First-principles data

In the lab, ScNbO4 (P2/c) shows an optical gap of 4.8 eV (from a fit with excitons, not a Tauc plot, at room temperature, by diffuse reflectance, on a powder). When ScNbO₄ [Cmc2₁] is calculated with HSE06, the calculated band gap is 4.57 eV. When GaB2N2P [I-4m2] (at 9 GPa) is calculated with PET-OMat-S (machine-learned potential), the volume is 9.3 Å³ per atom.